Q: What does r2SCAN give for the point defect Na_Ca in ordered CsCaP0.5As0.5 (space group P4mm) (1 in every 8 substituted)?
A: The theoretical widest gap in the density of states around E_F is 1.744 eV and the theoretical HOMO-LUMO gap is 0.000 eV.

Task: estimate the HSE06@PBE result for the neutral point defect Zr_Hf in ordered Hf0.5Zr0.5OSe (space group Pmm2) (supercell size: 24 atoms).
Answer: theoretical widest gap in the density of states around E_F 1.799 eV and theoretical HOMO-LUMO gap 1.799 eV

Measurements on undoped InS (β, orthorhombic, Pnnm) find a band gap of 2.07 eV (indirect).
Q: What does HSE06 give for Si substituting for In in InS (space group Pnnm) (1 in 16)?
A: The theoretical widest gap in the density of states around E_F is 1.541 eV and the theoretical HOMO-LUMO gap is 0.000 eV.

Q: What does HSE06 give for Ga3 N2 P1 (space group I-4m2)?
A: The theoretical widest gap in the density of states around E_F is 0.776 eV and the theoretical HOMO-LUMO gap is 0.776 eV.

Q: What does rVV10 give for S5 Se5 Sn4 Ti1 (space group P3m1)?
A: The theoretical widest gap in the density of states around E_F is 0.268 eV and the theoretical HOMO-LUMO gap is 0.268 eV.

Task: estimate the HSE06 result for Mg1 S5 Se1 Zn5 (space group Cm).
Answer: theoretical widest gap in the density of states around E_F 3.178 eV and theoretical HOMO-LUMO gap 3.178 eV

Task: estimate the evGW@r2SCAN result for a neutral Co vacancy in CsCoC4O4 (space group I-4) (40-atom cell).
Answer: theoretical widest gap in the density of states around E_F 3.276 eV and theoretical HOMO-LUMO gap 3.115 eV

Task: estimate the HSEsol result for the point defect P_Te in a sheet of Mo1 Se1 Te1 (1 in every 12 substituted).
Answer: theoretical widest gap in the density of states around E_F 0.857 eV, theoretical HOMO-LUMO gap 0.682 eV, total magnetic moment per cell 1 μ_B and maximum local spin moment 0.211 μ_B

Experimentally, AgAlO2 (R-3m) has a band gap of 3.2 eV (3-layer polytype, powder, diffuse reflectance).
Task: estimate the HSEsol result for delafossite silver aluminate (space group R-3m).
Answer: theoretical widest gap in the density of states around E_F 2.769 eV and theoretical HOMO-LUMO gap 2.769 eV

Q: What does HSE06 give for Bi substituting for Sn in MgGa2SnN4 (space group I-42m) (1 in 4) (remark: doubtful: the moment doesn't fit the electron count, so bands are partly filled on this k-mesh)?
A: The theoretical widest gap in the density of states around E_F is 1.226 eV, the theoretical HOMO-LUMO gap is 0.000 eV, the total magnetic moment per cell is 0.509 μ_B and the maximum local spin moment is 0.092 μ_B.

In experiments on undoped ZnSiP2 (chalcopyrite, I-42d), the band gap is 2.1 eV.
Task: estimate the HSE06 result for the point defect Ru_Zn in chalcopyrite-type zinc silicon phosphide (x_Ru = 25%).
Answer: theoretical widest gap in the density of states around E_F 0.209 eV and theoretical HOMO-LUMO gap 0.000 eV

Task: estimate the r2SCANh result for In2Ga2S3Se (space group R3m).
Answer: theoretical widest gap in the density of states around E_F 1.770 eV and theoretical HOMO-LUMO gap 1.770 eV

Q: What does HSE06 give for the point defect N_O (4-fold site) in pyrochlore manganese pyroantimonate (1 in every 28 substituted) (remark: not the ground state)?
A: The theoretical widest gap in the density of states around E_F is 0.433 eV, the theoretical HOMO-LUMO gap is 0.000 eV, the total magnetic moment per cell is 39 μ_B and the maximum local spin moment is 4.642 μ_B.

Measurements on CaMoO4 (I41/a) find a band gap of 4.76 eV (single crystal, optical absorption edge).
Task: estimate the HISS result for powellite (calcium molybdate).
Answer: theoretical widest gap in the density of states around E_F 5.897 eV and theoretical HOMO-LUMO gap 5.897 eV

Task: estimate the r2SCAN result for CsInBr2 (space group C2/c).
Answer: theoretical widest gap in the density of states around E_F 2.619 eV and theoretical HOMO-LUMO gap 2.619 eV

Q: What does r2SCAN+rVV10 give for ordered InP0.5As0.5 (space group Pm)?
A: The theoretical widest gap in the density of states around E_F is 0.493 eV and the theoretical HOMO-LUMO gap is 0.493 eV.

Q: What does HSE06+D3(BJ) give for F1 Se2 (space group P1)?
A: The theoretical widest gap in the density of states around E_F is 1.884 eV and the theoretical HOMO-LUMO gap is 1.884 eV.

Task: estimate the PBE0-1/3 result for ordered V2Hf0.5Ti0.5O5 (space group Amm2).
Answer: theoretical widest gap in the density of states around E_F 4.211 eV, theoretical HOMO-LUMO gap 4.211 eV and maximum local spin moment 1.656 μ_B

Task: estimate the optB86b-vdW result for the point defect Sn_As (site 1 of 3) in Al6 As5 P1 (space group C222) (1 in every 10 substituted) (remark: doubtful).
Answer: theoretical widest gap in the density of states around E_F 0.697 eV

Q: What does M11 give for a neutral S vacancy (site 4 of 6) in Cd2HgS3 (space group Cm) (36-atom cell)?
A: The theoretical widest gap in the density of states around E_F is 6.841 eV and the theoretical HOMO-LUMO gap is 6.841 eV.

Q: What does r2SCAN+D3(BJ) give for the neutral point defect V_H in Cl2 H1 La1 (space group R3m) (supercell size: 28 atoms)?
A: The theoretical widest gap in the density of states around E_F is 3.132 eV and the theoretical HOMO-LUMO gap is 1.164 eV.

Task: estimate the HSE06 result for B3 Ca4 Li1 N6 (space group Im-3m).
Answer: theoretical widest gap in the density of states around E_F 3.395 eV and theoretical HOMO-LUMO gap 3.395 eV

Q: What does r2SCAN50 give for a neutral Zn-on-Te antisite in Hg2Zn3Se4Te (space group R3m) (40-atom cell)?
A: The theoretical widest gap in the density of states around E_F is 1.254 eV and the theoretical HOMO-LUMO gap is 0.598 eV.

Task: estimate the HSE06 result for the neutral point defect F_i in LuF3 (lutetium fluoride) (space group Pm-3m) (supercell size: 32 atoms).
Answer: theoretical widest gap in the density of states around E_F 5.224 eV, theoretical HOMO-LUMO gap 3.717 eV, total magnetic moment per cell 1 μ_B and maximum local spin moment 0.494 μ_B